Computed values

[GW (G0W0 from PBEsol)] H2CdO2 [Cm], +2% biaxial strain in the (001) plane: calculated smallest direct gap = 3.435 eV
[r²SCAN] BaAl2Se4 [Cccm]: calculated smallest direct gap = 3.658 eV
[GGA-PBEsol] Na2PH [I4mm], on the lattice of Na2AsH: calculated smallest direct gap = 1.131 eV
[HSE] Ag2B2TeS2Se [C2], +1.2% biaxial strain in the (001) plane: calculated smallest direct gap = 2.306 eV
[DFT-LDA] In2Ge2O7 [C2/m], at the lattice parameters of Y2Ge2O7: calculated smallest direct gap = 1.518 eV [experiment: unstrained In2Ge2O7 (C2/m): band gap = 4.43 eV]
[TASK] LaSbS2F2 [Pmn21], ε_biax = +2.25% in the (001) plane, all other strains zero: calculated smallest direct gap = 2.570 eV
[r2SCAN+D3(BJ)] Y2SeH4 [R-3m], at the lattice parameters of Y2SH4: calculated smallest direct gap = 1.775 eV
[RS-DDH] CaZn2N2 [P-3m1]: calculated smallest direct gap = 1.622 eV [experiment: band gap = 1.8 eV (trigonal P-3m1, powder, 300 K, diffuse reflectance)]
[HSE] ordered InP0.75Sb0.25 [I-42m]: calculated smallest direct gap = 0.904 eV
[HSE] CdI2-type SiS2, applied [11-20]–[0001] shear of +3.6%: calculated smallest direct gap = 2.849 eV
[GW (G0W0 from HSE06)] 3R-MoSe2 [R3m]: calculated smallest direct gap = 2.092 eV [experiment: MoSe2 (2H, P63/mmc): smallest direct gap = 1.69 eV (single crystal, 77 K, A exciton series limit, E perpendicular to c, exciton absorption series)]
[optB86b-vdW] ordered Mg0.4Hg0.2Zn0.4O [R3m], pressurized to 6 GPa (remark: doubtful: the gap is so narrow that the bands may be crossed or inverted): calculated smallest direct gap = 0.065 eV